At the DFT (PBEsol) level, Cd2MoO7Si in Cm, monoclinic (-1% [010] uniaxial strain) shows a longest Mo bond length in the first coordination shell of 1.830 Å and a strain averaged over the two transverse directions of 0.328 %.
At the r2SCAN+D3(BJ) level, MoS8W3 in P-6m2, hexagonal shows a computed lowest direct bandgap of 1.548 eV. As measured, Mo0.25W0.75S2 (alloy, P63/mmc) has an optical gap of 1.9 eV (1 layer, reflectance contrast at room temperature).
According to PW91, HfN3Ti2 in I4/mmm, tetragonal has a computed bandgap of 0.0 eV.
According to DFT (PBEsol), NTiW in Cm, monoclinic has an atomic volume of 12 Å^3/atom.
According to DFT (PBE), Cd3MgO7Zn3 in Cm, monoclinic (+1.6% [001] uniaxial strain) has an average electron effective mass of 0.09 m₀.
At the DFT (PBE) level, Al3P2As in Imm2 shows a bulk elastic modulus of 77 GPa.
At the DFT (PBE) level, a sheet of WMoSe3Te (+1.5% uniaxial strain in its plane, at right angles to a shortest lattice vector) shows an in-plane transverse strain of -0.283 %.
According to PBE+D3(BJ), ReS4Ti in P-6m2, hexagonal has a total magnetic moment per atom of 0.1 μB/atom.
According to PBE+D3(BJ), Pt2Se6V in C2/m, monoclinic ((001) biaxial strain, ε = -4.5%) has a total magnetic moment per atom of 0.1 μB/atom.
At the DFT (PBEsol) level, Ti3Ta2NbC6 in P3m1 (+2.4% biaxial strain in the (0001) plane) shows a strain perpendicular to the (0001) plane of -1.573 %.
According to DFT (PBE), C in Fd-3m has a bulk elastic modulus of 435 GPa. Experimentally, it has a bulk modulus of 440 GPa (diamond).
According to DFT (PBE), V2AsP7 in Cc has a total magnetic moment per atom of 0.1 μB/atom.
At the DFT (PBE) level, KLaSn2O6 in Amm2 shows an enthalpy of formation of -2.1 eV/atom.
According to DFT (PBEsol), HfO8Si2Zr in I-4m2, tetragonal (at 6 GPa) has an atomic volume of 11 Å^3/atom.
According to DFT (PBEsol), LiCaAlF6 in P-31c (+1.5% biaxial strain in the (0001) plane) has an E_strain of 1.294 meV per atom and an average in-plane normal stress (+ tensile, − compressive) of 1.586 GPa.
At the PBE+D3(BJ) level, 2H-vanadium diselenide shows a total magnetic moment per atom of 0.3 μB/atom.
At the SevenNet-l3i5+D3(BJ) (machine-learned potential) level, ClHgI in P-4m2, tetragonal (remark: doubtful: it relaxed to a cell whose proportions differ from the given one's by over 8%; without LO-TO splitting) shows an ω_max(Γ) of 209 1/cm.
According to r2SCAN meta-GGA, AlNbO8Sr4 in C2/m, monoclinic (remark: doubtful) has a harmonic average of the effective mass of holes over crystal directions of 3.377 m₀.
At the HSE06 hybrid DFT level, O6Si2Zr in C222, orthorhombic (at 2 GPa) shows a computed lowest direct bandgap of 6.999 eV.
According to PET-OMAD-S (machine-learned potential), Ge2Si3 in C2/m, monoclinic ((001) biaxial strain, ε = +2.4%) has an E_strain of 9.880 meV per atom and an average in-plane normal stress (+ tensile, − compressive) of 3.055 GPa.
According to r2SCAN meta-GGA, KTaO3 in Pm-3m (-3% biaxial strain in the (001) plane) has an atomic volume of 12 Å^3/atom. Experimentally, unstrained KTaO3 (Pm-3m) has a volume of 12.69 Å³/atom (298 K, diffraction).
At the HSE06@PBE level, In2Al3As5 in C2 shows a computed lowest direct bandgap of 1.476 eV.
At the DFT (PBE) level, Ge2HfSi6Ti3 in P2, monoclinic shows a lattice parameter along the a axis of 4.927 Å, a b lattice parameter of 8.461 Å, a c-axis lattice parameter of 5.019 Å, a theoretical density of 5.790 g/cm3, an average nearest-neighbor distance ⟨d_NN⟩ of 2.596 Å and a β angle of the conventional unit cell of 119.3 °.
According to AM05, lead scandium niobate in Amm2, orthorhombic (remark: doubtful) has an average electron effective mass of 0.94 m₀.